Calculated properties

α-silicon nitride, -1% (0001) biaxial strain
functional: DFT (PBE)
lattice constant a: 7.731 Å
lattice constant c: 5.692 Å
density: 3.163 g/cm³
mean distance to the nearest neighbour: 1.733 Å
shortest distance from N to its first shell of neighbours: 1.728 Å
longest distance from N to its first shell of neighbours: 1.756 Å
measured: unstrained Si3N4 (α, P31c): density 3.2 g/cm³ (300 K); unstrained Si3N4 (α, hexagonal, P31c): a = 7.8 Å

Pb4TeSe3 in Pm-3m, ε_[111] = -2.4%, uniaxial
functional: DFT (PBEsol)
lattice constant a: 6.172 Å
density: 8.436 g/cm³
mean distance to the nearest neighbour: 3.086 Å
shortest distance from Pb to its first shell of neighbours: 3.086 Å
longest distance from Pb to its first shell of neighbours: 3.086 Å
mean transverse strain: 0.935 %

ReWS4 in Pm, ε_[100] = +1.5%, uniaxial
functional: PBE+D3(BJ)
lattice constant a: 5.536 Å
lattice constant b: 3.118 Å
lattice constant c: 6.276 Å
density: 7.980 g/cm³
mean distance to the nearest neighbour: 2.393 Å
shortest distance from Re to its first shell of neighbours: 2.379 Å

CoNiSi4 in R-3m, -0.8% (0001) biaxial strain
functional: DFT (PBEsol)
lattice constant a: 3.739 Å
lattice constant c: 37.24 Å
density: 5.081 g/cm³
mean distance to the nearest neighbour: 2.275 Å
shortest distance from Co to its first shell of neighbours: 2.248 Å
longest distance from Co to its first shell of neighbours: 2.309 Å

tetragonal dimolybdenum nitride
functional: DFT (PBEsol)
lattice constant a: 4.217 Å
lattice constant c: 7.948 Å
density: 9.675 g/cm³
mean distance to the nearest neighbour: 2.075 Å
measured: a = 4.21, c = 8.06 Å (tetragonal), density 9.3 g/cm³ (β, tetragonal)

w-boron nitride, -1.5% (0001) biaxial strain
functional: DFT (PBE)
lattice constant a: 2.515 Å
lattice constant c: 4.230 Å
density: 3.557 g/cm³
mean distance to the nearest neighbour: 1.547 Å
shortest distance from B to its first shell of neighbours: 1.547 Å
longest distance from B to its first shell of neighbours: 1.582 Å
measured: unstrained BN (wurtzite, P63mc): a = 2.55 Å (300 K), density 3.48 g/cm³ (300 K)

InAlNSb in Cm, +2% (010) biaxial strain
functional: DFT (PBEsol)
lattice constant a: 17.38 Å
lattice constant b: 3.178 Å
lattice constant c: 5.906 Å
density: 5.748 g/cm³
mean distance to the nearest neighbour: 2.181 Å
longest distance from Al to its first shell of neighbours: 1.906 Å

PbMnCl6 in Pmma
functional: rVV10
lattice constant a: 6.443 Å
lattice constant b: 10.76 Å
lattice constant c: 6.160 Å
density: 3.693 g/cm³
mean distance to the nearest neighbour: 2.597 Å

In3Ga3N4As2 in P3m1, +2.25% uniaxial strain along [0001]
functional: DFT (PBEsol)
lattice constant a: 3.539 Å
lattice constant c: 18.83 Å
density: 6.175 g/cm³
mean distance to the nearest neighbour: 2.166 Å
shortest distance from In to its first shell of neighbours: 2.143 Å
longest distance from In to its first shell of neighbours: 2.220 Å

TaCo2As in I41/amd
functional: DFT (PBE)
lattice constant a: 3.631 Å
lattice constant c: 32.73 Å

SrTiN2 in P4/nmm, external pressure of 20 GPa
functional: DFT (PBEsol)
lattice constant a: 3.732 Å
lattice constant c: 7.256 Å
density: 5.373 g/cm³
mean distance to the nearest neighbour: 1.988 Å
shortest distance from N to its first shell of neighbours: 1.787 Å
longest distance from N to its first shell of neighbours: 1.972 Å
measured: SrTiN2 (P4/nmm) at ambient pressure: a = 3.88, c = 7.699 Å (powder X-ray diffraction)

FeGe2 (iron digermanide) in Fmmm, external pressure of 10 GPa
functional: DFT (PBEsol)
lattice constant a: 4.798 Å
lattice constant b: 8.069 Å
lattice constant c: 8.084 Å
density: 8.535 g/cm³
mean distance to the nearest neighbour: 2.445 Å
shortest distance from Fe to its first shell of neighbours: 2.399 Å
measured: FeGe2 (tetragonal, I4/mcm) at ambient pressure: density 7.7 g/cm³

Hg4SnGeSe8 in C2, ε_[010] = +2.4%, uniaxial
functional: DFT (PBE)
lattice constant a: 8.250 Å
lattice constant b: 12.13 Å
lattice constant c: 8.253 Å
density: 6.535 g/cm³
mean distance to the nearest neighbour: 2.564 Å
shortest distance from Sn to its first shell of neighbours: 2.584 Å

VPtTe4 in P2/m, +1.2% biaxial strain in the (001) plane
functional: DFT (PBEsol)
lattice constant a: 5.769 Å
lattice constant b: 3.874 Å
lattice constant c: 6.759 Å
density: 8.316 g/cm³
mean distance to the nearest neighbour: 2.688 Å
shortest distance from V to its first shell of neighbours: 2.679 Å

Hf3Zr2N5 in R-3m, external pressure of 8 GPa
functional: r2SCAN meta-GGA
lattice constant a: 3.180 Å
lattice constant c: 39.11 Å
density: 11.46 g/cm³
mean distance to the nearest neighbour: 2.229 Å
shortest distance from N to its first shell of neighbours: 2.202 Å
longest distance from N to its first shell of neighbours: 2.298 Å

Cs2LiSbI6 in Fm-3m, external pressure of 3 GPa
functional: DFT (PBEsol)
lattice constant a: 11.29 Å
density: 5.335 g/cm³
mean distance to the nearest neighbour: 3.006 Å
shortest distance from Cs to its first shell of neighbours: 3.993 Å
longest distance from Cs to its first shell of neighbours: 3.993 Å
change in volume: -12.22 %